DFT results

SnNiLuLi (space group No. 216), +2% (001) biaxial strain
functional: SevenNet-l3i5 (machine-learned potential)
cell volume per atom: 17.1 Å³ per atom

Pd5Zr (space group No. 65)
functional: EAM (force field)
cell volume per atom: 16.3 Å³ per atom

LiYAl4 (space group P-3m1)
functional: SCAN
cell volume per atom: 19.2 Å³ per atom

Nb2TiYGe2 (space group No. 99)
functional: GGA-PBEsol
cell volume per atom: 18.7 Å³ per atom

KNa5H4F2 (space group Cmmm)
functional: r²SCAN
cell volume per atom: 14.7 Å³ per atom

TiP-type ZrAs, initial space group P63/mmc
functional: DFT-LDA
cell volume per atom: 19.4 Å³ per atom
experiment: volume 20.16 Å³/atom (diffraction)

CdPtW (space group No. 129), +3% (001) biaxial strain
functional: HSE
cell volume per atom: 17.4 Å³ per atom

GaPd2Mg (space group No. 123)
functional: TM
remark: doubtful: it relaxed to a cell whose proportions differ from the given one's by over 8%
cell volume per atom: 14.7 Å³ per atom

Fe5Nb (space group No. 216), pressure: 6 GPa
functional: optB86b-vdW
cell volume per atom: 11.8 Å³ per atom

YSc4AlN6 (space group Pmmm)
functional: GGA-PBEsol
cell volume per atom: 11.3 Å³ per atom

SrNaN (space group Cmcm)
functional: GGA-PBEsol
cell volume per atom: 17.6 Å³ per atom

PbSc (space group No. 63)
functional: HSE
cell volume per atom: 25.1 Å³ per atom

tetragonal GaAgS2, -3% (110) biaxial strain
functional: r²SCAN
cell volume per atom: 20.9 Å³ per atom
experiment: unstrained GaAgS2 (I-42d): volume 21.15 Å³/atom (diffraction)

Bi2STeF2 (space group No. 156)
functional: rVV10
cell volume per atom: 24.8 Å³ per atom

TaNb5N6 (space group P-62m)
functional: r²SCAN+D3(BJ)
cell volume per atom: 10.5 Å³ per atom

CdLi2I4 (space group No. 111)
functional: GGA-PBEsol
cell volume per atom: 35.4 Å³ per atom

ZnBeSe2 (space group No. 31)
functional: PET-OMat-S (machine-learned potential)
cell volume per atom: 20.3 Å³ per atom

Sc2LuS4 (space group No. 12)
functional: r²SCAN
cell volume per atom: 21.0 Å³ per atom

WNb (space group No. 65), pressure: 7.5 GPa
functional: HSE
cell volume per atom: 16.1 Å³ per atom

Al2ZnSe4 (space group No. 121), +2% (110) biaxial strain
functional: PBEsol+U
cell volume per atom: 24.1 Å³ per atom
experiment: unstrained Al2ZnSe4 (I-4): volume 23.58 Å³/atom (diffraction)

Ti3C2P (space group P63/mmc)
functional: revTPSS
cell volume per atom: 11.7 Å³ per atom

1T-HfTe2 (space group No. 164)
functional: HSE06+D3(BJ)
cell volume per atom: 28.1 Å³ per atom

ZrTeS4 (space group No. 10)
functional: PET-OMat-S+D3(BJ) (machine-learned potential)
cell volume per atom: 23.1 Å³ per atom

Ag4SiGeSe5S (space group No. 8)
functional: r²SCAN
cell volume per atom: 24.4 Å³ per atom